Q: What does DFT-PBE give for YAgSi(10-10) surface in P-62m (6.0 Å film)?
A: The work function is 2.6 eV.

Task: estimate the rev-vdW-DF2 result for Sn6Ge2SSe5Te2 in Pm.
Answer: orientationally averaged effective hole mass (harmonic average) 0.321 m_0 and Ge8SSe5Te2–Sn8SSe5Te2 mixing energy (Pm endmembers as reference) 15.02 meV/atom

Q: What does DFT-PBE give for a (100)-oriented film of ordered Sn0.5Si0.5 (about 11 Å thick, with In for the outermost Si)?
A: The mean nearest-neighbour distance is 2.842 angstrom, the height difference Δz between the highest and lowest atoms is 9.844 angstrom and the nearest-neighbor distance between a substituted site and the rest of the film is 3.176 angstrom.

Task: estimate the HSE06@PBE result for the (11-20) surface of Cd2MgSeTe2 in P3m1 (4.5 Å film).
Answer: theoretical minimum direct band gap 2.893 eV

Q: What does PET-OMat-S (machine-learned potential) give for antimony incorporated on the selenium sublattice (Sb_Se) (site 1 of 2) in Cd3Se2Te in P21 (1 in 8)?
A: The substitutional energy is 1.8 eV.

Q: What does DFT-PBEsol give for the (11-20) surface of Pb2CGe in R3m (8.1 Å film) (remark: doubtful: the cells may differ in a second way, such as a distortion that only some of them made, so their differences needn't come from the stated change)?
A: The mean nearest-neighbour distance is 2.234 angstrom, the separation of the film's two opposite outermost atomic planes is 7.331 angstrom and the minimum distance between any two atoms is 1.891 angstrom.

Q: What does PET-OMat-S (machine-learned potential) give for a nanosheet of TaS2 in R-3m (1 layer) (remark: doubtful: it includes the strain energy of another functional's geometry)?
A: The ΔH_f is -1.0 eV/atom.

Task: estimate the DFT (r2SCAN) result for δ-HfN.
Answer: density of electronic states g(E) within roughly 0.4 eV on either side of the Fermi level 0.282 states/eV per atom

Q: What does MACE-MPA-0 (machine-learned potential) give for CuO in P42/mmc?
A: The ΔH_f is -0.7 eV/atom.
As measured, CuO (C2/c) has a formation enthalpy of -156.06 kJ/mol (298 K).

Task: estimate the DFT (r2SCAN) result for orthorhombic TlI.
Answer: theoretical energy band gap 2.4 eV
Experiment gives TlI (Cmcm) a band gap of 2.87 eV (single crystal, 2 K, polarised reflectance).

Q: What does HSE06@PBE give for CuPt-ordered InAlP2 in R3m?
A: The theoretical minimum direct band gap is 2.392 eV.
In the lab, In0.5Al0.5P (zincblende random alloy, F-43m) shows a smallest direct gap of 2.6 eV (film, low-temperature optical absorption).

Task: estimate the GFN1-xTB (tight binding) result for In3AlGa2P3As3 in P31m.
Answer: volume 24 A^3/atom

Q: What does HSE06@PBE give for Rb2SiF6(110) surface in Fm-3m (6.1 Å film)?
A: The theoretical energy band gap is 8.6 eV.

Task: estimate the PET-MAD-S 1.6 (machine-learned potential) result for Sn3GeSi4C8 in R3m.
Answer: volume 13 A^3/atom

Task: estimate the DFT-PBEsol result for Ti4HfRuC2N4 in C2 (remark: doubtful: it relaxed to a cell whose proportions differ from the given one's by over 8%).
Answer: volume 10 A^3/atom

Task: estimate the DFT (r2SCAN) result for C14 ZrAl2 in P63/mmc.
Answer: a 5.275 angstrom and unit-cell edge length c 8.740 angstrom
Experimentally, it has a = 5.282, c = 8.748 Å (Zn2Mg type).

Q: What does DFT-PBEsol give for the (0001) surface of WMo2 in P-3m1 (5.4 Å film)?
A: The work function is 4.0 eV.

Q: What does DFT-PBE give for a neutral strontium-site vacancy (V_Sr) (6-fold site) in Sr3Hg2 in P4/mbm (30-atom cell)?
A: The avg. 1NN radial relaxation around the defect (+ outward, − inward) is 0.089 angstrom and the maximum host-atom displacement is 0.293 angstrom.

Task: estimate the DFT-PBE result for InBP2(11-20) surface in P3m1 (5.5 Å film).
Answer: work function 4.9 eV

Q: What does DFT (LDA) give for Si-I(111) surface (6.3 Å film, hydrogen-capped)?
A: The ionization potential (IP) is 5.0 eV.

Q: What does PBE+D2 give for a nanosheet of InTe in P63/mmc (3 layers)?
A: The electron affinity χ is 4.2 eV.

Task: estimate the DFT-PBEsol result for ordered Mg0.5Hg0.5Te in R3m.
Answer: ΔH_f -0.5 eV/atom

Q: What does PET-OMat-S (machine-learned potential) give for ordered NiP0.5As0.5 in P-6m2?
A: The bulk modulus is 150 GPa.

Q: What does HSE06@PBE give for SnO2(0001) surface in P3221 (12.8 Å film)?
A: The electron affinity χ is 5.8 eV.
As measured, SnO2 (P42/mnm) has an electron affinity of 4.5 eV.